Computed values

AlGaN2 in R-3m, on the lattice of ScGaN2 | DFT-PBE (remark: without LO-TO splitting) | highest-frequency Γ mode without LO–TO splitting 531 1/cm
TaPdGe in P4/nmm, No. 129 | PET-MAD-S 1.6 (machine-learned potential) | volume per atom 16.7 Å^3/atom
Mo$_{2}$S$_{2}$SeTe in P3m1, No. 156, +1% [11$\bar{2}$0] uniaxial strain | PBE+D3(BJ) | volume per atom 19.4 Å^3/atom
Ba2TiPbO6 in Amm2, -0.75% biaxial strain in the (001) plane | MACE-MPA-0 (machine-learned potential) | strain energy E$_{s}$ 1.137 meV per atom | average in-plane stress (σ$_{xx}$ + σ$_{yy}$)/2 (tensile > 0) -1.614 GPa
Hg2SSe in R-3m | DFT (LDA) | N(E) within ~0.2 eV of E$_{F}$ 0.527 states/eV per atom | ⟨v$_{F}$⟩ 5.395 10⁵ m/s
Sn$_{2}$BiTaO$_{6}$ in Fm$\bar{3}$m, No. 225 | SevenNet-l3i5 (machine-learned potential) (remark: without LO-TO splitting) | highest-frequency Γ mode without LO–TO splitting 798 1/cm
ilmenite-type MnGeO$_{3}$, +1% [0001] uniaxial strain | rigid-ion Morse (force field) | strain energy E$_{s}$ 0.763 meV per atom | σ$_{uniaxial}$ (tensile > 0) 2.313 GPa
zincblende ZnS in F$\bar{4}$3m, No. 216 | DFT-PBEsol | theoretical density 4.205 g/cc | ⟨d$_{NN}$⟩ 2.321 Å | a 5.359 Å | closest interatomic contact involving zinc 2.321 Å [experiment: density = 4 g/cm³ (sphalerite, natural, 1.18 wt% Fe), a = 5.409 Å (sphalerite (zinc blende))]
In5BP6 in Cm | DFT (r2SCAN) | directionally averaged hole effective mass (harmonic mean) 0.206 m_e
GeSi$_{2}$O$_{6}$ in C2, No. 5, (001)-plane biaxial strain: -1% | DFT-PBEsol | strain energy E$_{s}$ 0.918 meV per atom | average in-plane stress (σ$_{xx}$ + σ$_{yy}$)/2 (tensile > 0) -0.767 GPa
Hf$_{2}$InC MAX phase in P6$_{3}$/mmc, No. 194, (0001)-plane biaxial strain: +3% | DFT-PBE | volume per atom 18.6 Å^3/atom
AlIn$_{3}$O$_{6}$ in R$\bar{3}$, No. 148, ordered R3 structure with 12% unlike-atom pairs | SevenNet-0 (machine-learned potential) | G$_{H}$ 58.98 GPa | modulus of elasticity (Hill average) 158.0 GPa | maximum zone-centre vibrational frequency of the computational cell 612.4 1/cm | configurational energy relative to the ordered R3 structure containing 50% unlike pairs 12.46 meV per atom | Poisson's ratio (Hill) 0.339 | longitudinal sound velocity v$_{l}$ (polycrystalline) 6.152 km/s
InGa$_{2}$Al$_{3}$N$_{6}$ in Cm, No. 8 | DFT (LDA) | calculated bandgap energy 2.05 eV
TaWMo$_{2}$Se$_{8}$ in Cm, No. 8, +1.5% [010] uniaxial strain | GFN1-xTB (tight binding) | volume per atom 19.3 Å^3/atom
B$_{2}$NAs in P$\bar{4}$m2, No. 115 | GFN1-xTB (tight binding) (remark: without LO-TO splitting) | highest-frequency Γ mode without LO–TO splitting 851 1/cm
β-MoSi$_{2}$, (0001) plane strained biaxially by +3%, remaining dimensions unchanged | DFT (r2SCAN) (remark: without LO-TO splitting) | highest-frequency Γ mode without LO–TO splitting 396 1/cm [experiment: unstrained MoSi2 (I4/mmm): highest zone-centre phonon = 440 cm⁻¹ (Raman scattering)]
MnPtO$_{3}$ in R$\bar{3}$, No. 148 | PBE+U | a 5.347 Å | cell length c 14.37 Å
HfTiZr$_{2}$S$_{8}$ in I$\bar{4}$2m, No. 121 | TASK | calculated minimum direct band gap 1.358 eV
B20 MnSi | DFT-PBE | net spin moment 0.48 μB per atom [experiment: saturation moment per atom = 0.2 μB (cubic B20, single crystal, SQUID magnetometry)]
Al$_{2}$PAs in R3m, No. 160 | hybrid DFT (HSE06) | calculated bandgap energy 2.02 eV
MnFeCoNi in P4mm, No. 99 | PET-OMat-S (machine-learned potential) (remark: without LO-TO splitting) | highest-frequency Γ mode without LO–TO splitting 276 1/cm
cubic Laves phase TaCo$_{2}$ | LDA (VWN) | net spin moment 0.00 μB per atom
alpha-quartz SiO$_{2}$ in P3$_{1}$21, No. 152, (11$\bar{2}$0)-plane biaxial strain: +1% | PBE+D3 | calculated minimum direct band gap 5.947 eV [experiment: unstrained SiO2 (P42/mnm): optical gap = 8.75 eV (single crystal, 290 K, optical absorption threshold)]
YAlN2 in P4/mmm | hybrid DFT (HSE06) | calculated bandgap energy 1.54 eV
HfPtS$_{4}$ in P2/m, No. 10 | GW (G₀W₀@PBE) | calculated bandgap energy 1.33 eV
In2PN in P-4m2 | DFT-PBE | E$_{f}$ 0.08 eV/atom
ZrRuPdSi$_{2}$ in I$\bar{4}$m2, No. 119 | DFT-PBE | calculated bandgap energy 0.00 eV
C15 LuAl$_{2}$, (001)-plane biaxial strain: +0.75% | PW91 | N(E) within ~0.2 eV of E$_{F}$ 0.589 states/eV per atom
In$_{2}$Te$_{3}$, freestanding sheet | revPBE | electron work function 5.01 eV
4H-SiC in P63mc, started as P63mc | HSE06@PBE | calculated minimum direct band gap 4.408 eV [experiment: SiC (cubic, F-43m): smallest direct gap = 6.0 eV (300 K)]
Cs2Mg2SbBi in P4mm | PBE+D3(BJ) | directionally averaged hole effective mass (harmonic mean) 0.448 m_e
Rh$_{2}$CoPtAl$_{4}$ in P4/mmm, No. 123 | DFT (r2SCAN) | volume per atom 13.1 Å^3/atom